Task: estimate the r2SCAN meta-GGA result for demicheleite-(Cl) (BiSCl) (space group Pnma).
Answer: formation energy from the elements -0.78 eV atom⁻¹
In experiments on BiSCl (Pnma), the formation enthalpy is -207.5 kJ/mol (powder, 298 K, decomposition pressure measurements).

Q: What does r2SCAN+rVV10 give for Hg₃Se₂Br₂ (space group C2/m)?
A: The formation energy from the elements is -0.44 eV atom⁻¹.